Compound & Space group & Functional & Volume per atom [Å3/atom] & experiment \\
\hline
orthorhombic TiMnB$_3$ & Cmcm & r²SCAN & 8.5 & - \\
EuMg2As2 & P-3m1 & r²SCAN & 24.2 & - \\
hexagonal Ni$_7$B$_3$ & P6$_3$mc & r²SCAN+rVV10 & 8.9 & - \\
A15 V3Sb & Pm-3n & r²SCAN & 14.8 & volume 14.71 Å³/atom (diffraction) \\
tetragonal CdAl$_4$Sb$_4$S & I$\bar{4}$ & HSE06 & 28.1 & - \\
trigonal Ca$_2$Ga$_2$Se$_2$S$_3$ & P$\bar{3}$m1 & vdW-DF-cx & 23.9 & - \\
rhombohedral Pd$_{12}$PtCu$_6$ & R$\bar{3}$ & r²SCAN & 14.0 & - \\
orthorhombic Sc$_2$TeSe$_2$ & Fddd & HSE06 & 26.3 & - \\
Mg3BiSb & P3m1 & r²SCAN+rVV10 & 26.7 & - \\
tetragonal Fe$_2$CoPt$_5$ & P4/mmm & r²SCAN & 14.2 & - \\
Cu2GaBS4 & I-4 & HSE06 & 16.5 & - \\
cubic BaPtGe & P2$_1$3 & r²SCAN & 26.1 & volume 25.59 Å³/atom (diffraction) \\
orthorhombic Cd$_{16}$Zn$_{16}$TeSe$_{31}$ & Imm2 & HSEsol & 25.2 & - \\
rhombohedral BaCdHf$_7$O$_{16}$ & R3 & r²SCAN0 & 12.4 & - \\
Ge2As2Se5 & P-3m1 & HSE06+D3 & 21.4 & - \\
ErCu3Se3 & P-31m & r²SCAN & 19.4 & - \\
cubic Ho$_3$Al$_5$O$_{12}$ & Ia$\bar{3}$d & HSE06 & 10.7 & - \\
orthorhombic YGe$_2$ & Cmmm & PBEsol & 20.6 & - \\
orthorhombic perovskite GdGaO$_3$ & - & r²SCAN+rVV10 & 11.1 & - \\
rhombohedral CaSc$_2$Te$_4$ & R$\bar{3}$m & r²SCAN & 31.5 & - \\
monoclinic InAsTe$_3$ & P2$_1$/c & r²SCAN+rVV10 & 35.6 & - \\
monoclinic PbTi$_2$O$_6$ & C2/m & r²SCAN+rVV10 & 11.9 & - \\
orthorhombic La$_4$Pd$_3$Zn & Pmm2 & r²SCAN & 26.2 & - \\
tetragonal Er$_2$RhAl$_4$Ge$_2$ & I4/mmm & r²SCAN & 18.7 & - \\
Ti7RuO16 & Immm & r²SCANh & 10.3 & - \\
trigonal Er$_3$As$_2$Te & P$\bar{3}$m1 & r²SCAN+rVV10 & 24.9 & - \\
monoclinic InS$_2$ & C2/m & r²SCAN+rVV10 & 22.7 & - \\
monoclinic Fe$_8$Al$_3$ & C2/m & r²SCAN & 12.3 & - \\
orthorhombic BaBiO(BO$_3$) & Pnma & r²SCAN & 15.4 & - \\
In7AlAs8 & F-43m & HSE06+D3 & 26.6 & - \\
cubic Zr$_8$BC$_7$ & Fm$\bar{3}$m & r²SCAN & 13.2 & - \\
triclinic ZnNi$_9$O$_{10}$ & P$\bar{1}$ & r²SCAN+U & 9.2 & - \\